## Pd6Au3In2Bi in No. 69, Mg at the Au position (next to 4 Bi and 8 Pd), 1 in 6
DFT-PBEsol results
unit-cell edge length a: 6.001 Å
cell parameter along the b axis: 5.999 Å
unit cell dimension c: 22.39 Å
average distance from the impurity site to the 12 nearest atoms: 2.905 Å
ΔV/V (per-atom volumes): -0.067 %

## C49 zirconium disilicide
DFT-r2SCAN results
unit-cell edge length a: 3.688 Å
cell parameter along the b axis: 14.87 Å
unit cell dimension c: 3.665 Å
expt.: a = 3.72, b = 14.76, c = 3.67 Å (diffraction, on the paper's own axes)